Computed values

Within PBEsol, O₃ZnZr in R3̄ is found to have a volume of 11.5 Å³/atom.
Experiment gives O2Te (P41212) a volume of 14.70 Å³/atom (diffraction). O₂Te in Fdd2 was studied in PET-MAD-S 1.6 (machine-learned potential), where its volume equals 15.9 Å³/atom.
Within SevenNet-l3i5 (machine-learned potential), ClFHNa in Pmn2₁ is found to have a volume of 16.7 Å³/atom.
Within r2SCAN, InMgZr₂ in Pmmm is found to have a volume of 22.0 Å³/atom.
Within WC, CaCuZn₂ in R3m is found to have a volume of 19.2 Å³/atom.
Within SCAN+rVV10, InGa2B2P5 in R3m is found to have a volume of 17.5 Å³/atom.
Rh2NiIn4 in I4/mmm was studied in r2SCAN, where its volume equals 18.1 Å³/atom.
H₄Na₄SSe₂Te in Cm was studied in r2SCAN+D3(BJ)-ATM+SOC, where its volume equals 19.6 Å³/atom.
Within PBEsol, AlAuPt₂ in P4/mmm is found to have a volume of 15.1 Å³/atom.
As measured, LaN (Fm-3m) has a volume of 18.50 Å³/atom (diffraction). zincblende LaN was studied in HSE06, where its volume equals 21.9 Å³/atom.
N₃NbTaTi in Amm2 was studied in PBEsol, where its volume equals 10.3 Å³/atom.
Within MACE-MPA-0+D3(BJ) (machine-learned potential), Br₂CaH₄Se₂ in C2/m is found to have a volume of 22.0 Å³/atom.
SrCaTi2O6 in Pmc21 was studied in rigid-ion Morse (force field), where its volume equals 11.7 Å³/atom.
Within PBEsol, anti-ThCr2Si2-type BiGd₂O₂ (+1% biaxial strain in the (001) plane) is found to have a volume of 20.5 Å³/atom.
Within LDA, Hf3ZrO8 in P-4m2 (-2.25% biaxial strain in the (100) plane) is found to have a volume of 10.4 Å³/atom.
Pb₃Te₄Zn in P4̄3m was studied in PBEsol, where its volume equals 41.2 Å³/atom.
Within r2SCAN, Al₂NiRh in Cmmm is found to have a volume of 12.6 Å³/atom.
Within PET-OMAD-S (machine-learned potential), BeHgS₂ in Pmc2₁ is found to have a volume of 18.9 Å³/atom.
BiInS₃ in Cmc2₁ was studied in PBEsol+D3(BJ), where its volume equals 25.1 Å³/atom.
Within r2SCAN, Sn2PbSSeTe in I4mm is found to have a volume of 29.3 Å³/atom.
IrMo₂Rh in P4/mmm was studied in BEEF-vdW, where its volume equals 15.0 Å³/atom.
Within PBEsol, Au₄V in I4/m (remark: not the ground state) is found to have a volume of 16.3 Å³/atom.
ordered Ga₀.₈Al₀.₂As in R3m was studied in GFN1-xTB (tight binding), where its volume equals 23.6 Å³/atom.
NbNiTa₂ in P4/mmm was studied in PBEsol, where its volume equals 15.8 Å³/atom.
Nb4VCrMn6 in I4/mmm was studied in MACE-MPA-0 (machine-learned potential), where its volume equals 13.6 Å³/atom.
GeMgN₂ in R3̄m (-3% biaxial strain in the (10-10) plane) was studied in PET-OMat-S+D3(BJ) (machine-learned potential), where its volume equals 9.0 Å³/atom.
Within BLYP+D3, SrInP in P3m1 is found to have a volume of 29.2 Å³/atom.
BaAsH in P21/m was studied in PET-OMat-S (machine-learned potential), where its volume equals 26.8 Å³/atom.
Be₂Cd₂MgTe₅ in I4̄m2 was studied in vdW-DF3-opt2, where its volume equals 29.3 Å³/atom.
GeHf₂S₄Se₂ in Cm (-1.5% uniaxial strain along [010]) was studied in vdW-DF, where its volume equals 25.4 Å³/atom.
CLiSc in F4̄3m was studied in PBEsol, where its volume equals 12.3 Å³/atom.
Within r2SCAN, MnZn₅ in Cmmm is found to have a volume of 13.9 Å³/atom.